Simulation summary

* D023 zirconium trialuminide: optB88-vdW volume 18 Å³ per atom [measured: volume 17.28 Å³/atom (diffraction)]
* tetragonal strontium titanate (I4/mcm), +3% axial strain in the [001] direction: rigid-ion Morse (force field) (remark: doubtful) volume 12 Å³ per atom [measured: unstrained SrTiO3 (I4/mcm): volume 11.84 Å³/atom (diffraction)]
* nickel disilicide (NiSi2) (Fm-3m): DFT (r2SCAN) elastic constant C44 88.42 GPa
* B19 TiAu (Pmma): DFT (PBE) net magnetic moment 0.5 μB per atom
* arsenic triselenide (As2Se3) (C2/m), +1% axial strain in the [001] direction: CHGNet 0.3.0+D3(BJ) (machine-learned potential) (remark: doubtful: it relaxed to a cell whose proportions differ from the given one's by over 8%) volume 23 Å³ per atom [measured: unstrained As2Se3 (C2/m): volume 23.13 Å³/atom (diffraction)]
* In2AlP2Sb (I-4m2), on the lattice of In2AlAs2Sb: DFT (PBE) mean distance to the nearest neighbour 2.626 Å, mean distance from the P site to its 4 nearest neighbours 2.594 Å
* LiPbN (P4_2/mmc), pressure: 1.5 GPa: DFT (PBE) density of states within about 0.2 eV of the Fermi level 0.244 states/eV per atom
* Ni2In3 (P-3m1), ε_biax = +2% in the (0001) plane: PET-OMat-S (machine-learned potential) volume 19 Å³ per atom [measured: unstrained Ni2In3 (P-3m1): volume 17.65 Å³/atom (diffraction)]
* HfWO4 (P2_1/c), +1% axial strain in the [010] direction: MACE-MPA-0 (machine-learned potential) energy relative to the unstrained cell 0.300 meV/atom, uniaxial stress, positive in tension 0.742 GPa
* B2 lithium auride: WC (remark: doubtful) mean Fermi velocity 11.13 10⁵ m/s
* RuCoNi2Si8 (R3m), at 2 GPa: DFT (PBEsol) theoretical band gap 0.0 eV
* titanium dioxide(B) (C2/m): GFN1-xTB (tight binding) (remark: doubtful) hole mass (harmonic mean over directions) 3.043 m_e [measured: TiO2 (anatase, I41/amd): hole mass 0.8 m_e]
* Mg2ZrO4 (Imma), +3% [010] uniaxial strain, lateral dimensions fixed: DFT (PBEsol) energy relative to the unstrained cell 9.460 meV/atom, uniaxial stress, positive in tension 8.751 GPa
* ordered W0.125Mo0.875N (P3m1): MACE-MPA-0 (machine-learned potential) (remark: without LO-TO splitting) highest zone-center phonon frequency 660 cm⁻¹
* bcc silver: DFT (PBE) volume 18 Å³ per atom [measured: Ag (Fm-3m): volume 17.05 Å³/atom (293 K, diffraction)]
* indium bismuthide (InBi) (P4/nmm), -1.2% axial strain in the [001] direction: DFT (PBEsol) mean Fermi velocity 6.673 10⁵ m/s, energy relative to the unstrained cell 0.521 meV/atom, uniaxial stress, positive in tension -0.239 GPa